| Formula | Symmetry | Case | Method | Remark | Result | lab value |
|---|---|---|---|---|---|---|
| Mg2SnSiN4 | I-4 | - | GGA-PBEsol | - | hole mass (harmonic mean over directions) 1.066 m_e; shear modulus (Hill average) 76.63 GPa; Young's modulus (Hill average) 196.8 GPa; elastic constant C11 226.7 GPa; elastic constant C12 103.3 GPa | - |
| MgGa₂GeN₄ | Pmm2 | lattice fixed to that of MgGa₂SnN₄ | PET-OMAD-S (machine-learned potential) | - | shear modulus (Hill average) 81.35 GPa; Young's modulus (Hill average) 195.5 GPa; Poisson's ratio (Hill average) 0.202; longitudinal speed of sound in a polycrystal 6.741 km/s; transverse speed of sound in a polycrystal 4.120 km/s; elastic Debye temperature 581.1 K | - |
| Co₃Si | P6₃/mmc | - | GGA-PBEsol | - | density of states within about 0.2 eV of the Fermi level 1.110 states/eV per atom | - |
| HfRu₄Zn₂Ge | P4/mmm | - | r²SCAN | - | bulk modulus 214 GPa | - |
| cinnabar HgTe | - | -3.6% [0001] uniaxial strain, lateral dimensions fixed | GGA-PBEsol | - | calculated smallest direct gap 0.436 eV | unstrained HgTe (F-43m): band gap = 0 eV (a semimetal, at an unstated temperature) |
| SrCd₂As₂ | P3̄m1 | - | LDA | without LO-TO splitting | highest zone-center phonon frequency 182 cm⁻¹ | - |
| Cs₂Rb₂AgAuP₂ | C2 | - | HSE | - | shortest distance from P to its first shell of neighbours 2.406 Å; longest distance from P to its first shell of neighbours 2.452 Å | - |
| ZrCr₆Ge₆ | P6/mmm | -2.25% axial strain in the [0001] direction | r²SCAN | - | lattice constant a 5.036 Å; lattice constant c 8.049 Å; density 7.883 g/cm³; mean distance to the nearest neighbour 2.505 Å; shortest distance from Zr to its first shell of neighbours 2.772 Å; longest distance from Zr to its first shell of neighbours 3.219 Å | - |
| LiVRuSi | F4̄3m | - | PET-OMat-S (machine-learned potential) | without LO-TO splitting | highest zone-center phonon frequency 489 cm⁻¹ | - |
| Co₂Pt₂PdNi | P4mm | under biaxial strain of +1.5% in the (001) plane | AM05 | - | net magnetic moment 0.96 μB per atom | - |
| Ca₂La₂Pd₂CuAg | Cm | P = 1.5 GPa | r²SCAN | - | density of states within about 0.2 eV of the Fermi level 0.661 states/eV per atom | - |
| Mg4Pt2PdCu | R-3m | - | PET-OMat-S (machine-learned potential) | - | elastic constant C44 24.46 GPa; Poisson's ratio (Hill average) 0.389; longitudinal speed of sound in a polycrystal 3.913 km/s; transverse speed of sound in a polycrystal 1.669 km/s; elastic Debye temperature 223.4 K | - |
| Al₆BAs₇ | R3m | - | HSE | - | calculated band gap 1.09 eV | - |
| LiAgIn₂Se₄ | Ama2 | - | SevenNet-0 (machine-learned potential) | - | transverse speed of sound in a polycrystal 1.404 km/s; elastic Debye temperature 154.7 K | - |
| Nb₃Pt₃Ge₂Si | P6̄2m | - | GGA-PBEsol | - | density 12.40 g/cm³; mean distance to the nearest neighbour 2.527 Å; lattice constant a 6.484 Å; lattice constant c 3.816 Å; mean distance from the Pt site to its 12 nearest neighbours 2.789 Å | - |
| TaWSSe₃ | P3̄m1 | P = 8 GPa | rVV10 | - | bulk modulus 99 GPa | - |
| URuSb2 | P4/nmm | - | HSE | doubtful | volume 22.4 Å³ per atom | - |
| LuScS2 | P-3m1 | - | PET-OMat-S (machine-learned potential) | without LO-TO splitting | highest zone-center phonon frequency 350 cm⁻¹ | - |
| Ba₆MgAu | I4/mmm | - | GGA-PBEsol | - | density of states within about 0.2 eV of the Fermi level 1.226 states/eV per atom; shear modulus (Hill average) 8.69 GPa; Young's modulus (Hill average) 21.50 GPa; elastic constant C11 24.28 GPa; elastic constant C12 11.24 GPa; elastic constant C13 7.70 GPa | - |
| Mg₄CdSe₂Te₃ | R3m | - | r²SCAN | - | volume 31.0 Å³ per atom | - |
| FeCu₃Ni₃ | R3m | - | PET-OMat-S (machine-learned potential) | - | shear modulus (Hill average) 67.38 GPa; Young's modulus (Hill average) 177.8 GPa; elastic constant C11 277.3 GPa; elastic constant C12 121.1 GPa; elastic constant C13 94.27 GPa; elastic constant C33 304.4 GPa | - |
| Hf₂BAs | Cmcm | - | SCAN+rVV10 | - | density of states within about 0.2 eV of the Fermi level 0.332 states/eV per atom | - |
| Rb₂NaFeBr₆ | Fm3̄m | lattice fixed to that of Cs₂NaFeBr₆ | r²SCAN | - | net magnetic moment 0.50 μB per atom | - |
| Pd₂CuGa | P4/mmm | under biaxial strain of +0.8% in the (001) plane | GGA-PBEsol | - | volume 13.6 Å³ per atom | - |